At the DFT-PBEsol level, a (010)-oriented surface of silver(II,III) oxide (#14) (thickness t = 9.2 Å) shows an electron work function of 6.14 eV.

According to DFT-PBEsol, the (010) surface of LiMg2Sn (Cm) (8.3 Å film) has an electron work function of 3.34 eV.

According to DFT-PBEsol, a (001)-oriented surface of rock-salt indium nitride (thickness t = 11.6 Å) (remark: doubtful) has an electron work function of 4.29 eV.

According to DFT-PBE, a (100)-oriented surface of rutile vanadium dioxide (thickness t = 11.5 Å) has an electron work function of 5.81 eV. Experiment gives VO2 (P21/c) a work function of 4.81 eV.

At the DFT-PBE level, the (010) surface of Ti2IrCo2Al (Amm2) (3.8 Å film) shows an electron work function of 3.67 eV.

According to DFT-PBE, a (0001)-oriented surface of rhenium (#194) (thickness t = 15.7 Å) has an electron work function of 5.06 eV. In the lab, Re (hcp, P63/mmc) shows a work function of 5.5 eV ((0001) face, highest reported value).

According to DFT-PBE, a (101)-oriented surface of dicobalt boride (#140) (thickness t = 4.8 Å) has an electron work function of 4.73 eV.

At the BLYP level, a (110)-oriented surface of Sc2ZnAl (#225) (thickness t = 4.7 Å) shows an electron work function of 2.48 eV.

At the DFT-PBE level, a (11-20)-oriented surface of CoNiSi4 (#166) (thickness t = 5.7 Å) shows an electron work function of 4.86 eV.

At the DFT-r2SCAN level, a (100) film of NbMnGe4 (about 8 Å thick ({001} on the underlying tetragonal axes), with Pb for the outermost Ge) (remark: doubtful) shows an electron work function of 4.29 eV.

According to DFT-PBE, a (110)-oriented surface of TiTaAl2 (#47) (thickness t = 9.3 Å) has an electron work function of 4.49 eV.

At the DFT (LDA) level, a two-dimensional crystal of CoPAs2Cl2 (#5) (number of layers: 1) shows an electron work function of 4.85 eV.

According to DFT-PBE, a (110)-oriented surface of L10 AuCu (thickness t = 4.0 Å) has an electron work function of 5.20 eV.

According to DFT-PBE, a (10-10)-oriented surface of CoCu (#194) (thickness t = 6.5 Å) has an electron work function of 4.81 eV.

According to DFT-PBEsol, a (001) slab of TiCu2 (approximately 9 Å thick, indexed in the unit cell of the ordered structure) has an electron work function of 4.62 eV.

According to DFT-PBE, a (001)-oriented surface of orthorhombic dimolybdenum carbide (thickness t = 5.2 Å) has an electron work function of 3.27 eV. As measured, Mo2C (phase not stated) has a work function of 4.74 eV.

According to WC, a (001)-oriented surface of C54-titanium disilicide (thickness t = 6.4 Å) has an electron work function of 3.84 eV. In experiments on TiSi2 (Fddd), the work function is 3.95 eV.

According to DFT-PBE, a (110)-oriented surface of bcc vanadium (thickness t = 12.6 Å) has an electron work function of 4.76 eV. In the lab, V (Im-3m) shows a work function of 4.3 eV.

At the RPBE level, a (001)-oriented surface of CoPtSi2 (#4) (thickness t = 4.7 Å) shows an electron work function of 4.91 eV.

At the DFT-PBEsol level, a (111) film of CoSi2 (about 12 Å thick, with Cu for the outermost Si) shows an electron work function of 4.57 eV.

According to DFT-PBEsol, a two-dimensional crystal of Td-tungsten ditelluride (number of layers: 1) has an electron work function of 4.34 eV. As measured, WTe2 (Pmn21) has a work function of 4.9 eV ((001) face, laser ARPES).

According to DFT-PBEsol, a (001)-oriented surface of rock-salt niobium carbide (#225) (thickness t = 8.9 Å) has an electron work function of 3.66 eV. As measured, NbC (Fm-3m) has a work function of 4.02 eV (298 K).

At the DFT-PBEsol level, a (101)-oriented surface of dinickel boride (#140) (thickness t = 4.8 Å) shows an electron work function of 5.07 eV.

According to DFT-PBEsol, a (11-20)-oriented surface of MgPb (#166) (thickness t = 5.3 Å) has an electron work function of 3.78 eV.

At the DFT-PBEsol level, a (110)-oriented surface of PdNi3 (#47) (thickness t = 4.1 Å) shows an electron work function of 5.17 eV.

According to r2SCAN+rVV10, a (001)-oriented surface of Zr2N (#136) (thickness t = 8.2 Å) has an electron work function of 3.13 eV.

According to DFT-PBEsol, a (110)-oriented surface of CsCl-type AlFe (thickness t = 10.1 Å) has an electron work function of 4.65 eV.

At the DFT-PBE level, a (001)-oriented surface of manganese (#225) (thickness t = 14.0 Å) (remark: doubtful) shows an electron work function of 4.68 eV. Experimentally, Mn (I-43m) has a work function of 3.8 eV (photoelectric).

According to DFT-PBEsol, a two-dimensional crystal of 1T-niobium disulfide (number of layers: 1) has an electron work function of 5.40 eV.

According to DFT (LDA), the (11-20) surface of CuPt-ordered Ga2AsSb (R3m) (6.3 Å film) has an electron work function of 5.00 eV.

At the DFT-PBE level, a (100) slab of Au3In (thickness of about 7 Å, with substitution of the outermost Au by Co) shows an electron work function of 4.49 eV.

At the rev-vdW-DF2 level, a (010)-oriented surface of Ta3CN2 (#38) (thickness t = 18.3 Å) shows an electron work function of 4.73 eV.